Calculated properties

With HISS, we obtain for the Si$_\text{In}$ defect (site 3 of 3) in In$_3$Ga$_3$P$_2$Sb$_4$ (No. 8) (site fraction 1/9) a D(E) averaged from about 0.4 eV below to about 0.4 eV above E$_F$ of 0.104 states/eV per atom.
With DFT (r2SCAN), we obtain for the V$_\text{B}^{0}$ defect (site 1 of 3) in ScNbB$_3$ (No. 63) (50 atoms per supercell, pure elements as reference) an energy of formation of 3.27 eV.
Calculations on the In$_\text{Zn}$ defect (site 2 of 3) in Sr$_2$Zn$_4$AlSn$_3$ (No. 21) (site fraction 1/12) with MVS yield a D(E) averaged from about 0.4 eV below to about 0.4 eV above E$_F$ of 0.192 states/eV per atom.
Calculations on the (111) surface of Ta2Co6B (Fm-3m) (4.2 Å film) with DFT (PBEsol) yield a surface formation energy of 2.83 J/m^2.
Calculations on the H$_\text{i}^{0}$ defect in ordered Cs$_{0.5}$Na$_{0.5}$C (No. 57) (calculated in a cell of 32 atoms) with DFT-LDA (remark: doubtful) yield a net spin magnetisation per cell of 0.000 μ_B and a largest atomic spin magnetic moment of 0.000 μ_B.
With MS0, we obtain for the As$_\text{Se}$ defect (site 5 of 5) in Mg$_3$Cd$_3$Se$_5$Te (No. 156) (site fraction 1/20) (remark: doubtful) a net spin magnetisation per cell of 0.926 μ_B.
With vdW-DF2, we obtain for a neutral Sc vacancy in YSc4 (C2/m) (30-atom cell, Y-rich) (remark: doubtful: it includes the strain energy of another functional's geometry) an energy of formation of 1.52 eV.
Calculations on AsSeCl (No. 11) with HSE06+D3 yield a length of lattice vector b of 3.720 Å, a unit-cell parameter c of 6.537 Å, a theoretical density of 4.136 g cm⁻³, a mean nearest-neighbor separation of 2.519 Å, a conventional-cell β of 91.25 degrees and an average layer-to-layer distance of 6.252 Å.
With DFT (r2SCAN), we obtain for the (100) surface of InAl4PSb4 (I-4) (9.6 Å film) an electron affinity of 4.43 eV.
Calculations on heazlewoodite (Ni$_3$S$_2$) with DFT-LDA yield a D(E) averaged from about 0.2 eV below to about 0.2 eV above E$_F$ of 0.397 states/eV per atom.
Calculations on W3MoC4 (P-6m2) with DFT (r2SCAN) yield a D(E) averaged from about 0.4 eV below to about 0.4 eV above E$_F$ of 0.162 states/eV per atom.
With DFT (r2SCAN), we obtain for a neutral Te vacancy (next to 1 Be) in BeCd2HgTe4 (Pmm2) (32-atom cell, from the pure elements) an energy of formation of 1.91 eV.
Calculations on Ir substituting for In (6-fold site) in Ni2In3 (P-3m1) (1 in 18) with r2SCAN+SOC yield a D(E) averaged from about 0.4 eV below to about 0.4 eV above E$_F$ of 0.459 states/eV per atom.
With hybrid DFT (HSE06), we obtain for the V$_\text{Ni}^{0}$ defect in Ta$_2$Rh$_5$Ni (No. 55) (32 atoms per supercell, pure elements as reference) (remark: doubtful: it includes the strain energy of another functional's geometry) an energy of formation of 2.37 eV.
With DFT (r2SCAN), we obtain for AlNi6Cu (P4/mmm) a net spin moment of 0.36 μB/atom.
With hybrid DFT (HSE06), we obtain for the V$_6$Au(10$\bar{1}$0) surface (No. 148) (d$_{slab}$ = 9.7 Å) (remark: doubtful: it includes the strain energy of another functional's geometry) a surface formation energy of 2.54 J/m^2.
With optPBE-vdW, we obtain for the K$_3$NbSe$_2$Te$_2$(110) surface (No. 42) (d$_{slab}$ = 12.1 Å) an electron affinity of 3.86 eV.
Calculations on Ta$_3$Ni$_4$ (No. 139) with DFT (r2SCAN) yield a D(E) averaged from about 0.2 eV below to about 0.2 eV above E$_F$ of 0.462 states/eV per atom.
With SevenNet-0 (machine-learned potential), we obtain for Ti$_6$Al$_2$O (No. 164) a cell volume per atom of 15.1 Å^3/atom.
With DFT (PBEsol), we obtain for the IrNi$_2$(001) surface (No. 139) (d$_{slab}$ = 10.3 Å) a work function Φ of 4.98 eV.
With DFT (PBEsol), we obtain for the Ba$_4$TeI$_4$(010) surface (No. 12) (d$_{slab}$ = 9.7 Å) a mean nearest-neighbor separation of 3.336 Å, a separation of the film's two opposite outermost atomic planes of 7.765 Å and a shortest nearest-neighbor distance of 3.274 Å.
With r2SCAN+SOC, we obtain for AuInSb (No. 156) a D(E) averaged from about 0.2 eV below to about 0.2 eV above E$_F$ of 0.516 states/eV per atom and an average v$_F$ of 9.720 10⁵ m/s.
Calculations on a neutral Ba vacancy in BaFeP (P4/nmm) (24-atom cell, from the pure elements) with DFT (r2SCAN) yield an energy of formation of 2.08 eV.
Calculations on BaMnWO$_6$ (No. 149) with SevenNet-l3i5 (machine-learned potential) yield a cell volume per atom of 15.2 Å^3/atom.
Calculations on the (110) surface of Au5Cu3 (P4/mmm) (6.0 Å film) with hybrid DFT (HSE06) yield a work function Φ of 4.86 eV.
Calculations on the TaMoNiAl(110) surface (No. 216) (d$_{slab}$ = 10.8 Å) with HISS yield a calculated band-gap energy of 0.00 eV.
Calculations on the AlSnS$_2$(100) surface (No. 140) (d$_{slab}$ = 7.8 Å) with DFT (r2SCAN) yield a D(E) averaged from about 0.2 eV below to about 0.2 eV above E$_F$ of 0.323 states/eV per atom.
Calculations on a 2D sheet of Bi$_2$Se$_2$Te (No. 160) (1 ML) with r2SCAN+D3(BJ) yield a calculated band-gap energy of 1.23 eV. Experiment gives bulk Bi2Se2Te (alloy, R-3m) a band gap of 0.25 eV (ARPES at 10-80 K).
Calculations on the Ge$_\text{Al}$ defect in InGa$_2$AlAs$_4$ (No. 6) (site fraction 1/4) with DFT (r2SCAN) yield an a of 7.104 Å, a length of lattice vector b of 4.083 Å, a unit-cell parameter c of 7.123 Å, an average nearest-neighbor distance at the 4-coordinate dopant site of 2.512 Å and a volume change per atom of 1.020 %.
Calculations on the V$_\text{I}^{0}$ defect in Cd$_4$AsSe$_2$I (No. 121) (calculated in a cell of 32 atoms) with DFT (r2SCAN) yield an average outward breathing displacement of the defect's nearest neighbours of 0.018 Å and a max. displacement of host atoms of 0.050 Å.
With SevenNet-l3i5+D3(BJ) (machine-learned potential), we obtain for a 2D sheet of In$_2$Te$_3$ (No. 1) (1 ML) an E$_f$ of -0.19 eV/atom.
With DFT (r2SCAN), we obtain for the Fe$_2$Pt$_2$Pd$_5$(010) surface (No. 12) (d$_{slab}$ = 7.6 Å) a work function Φ of 4.84 eV.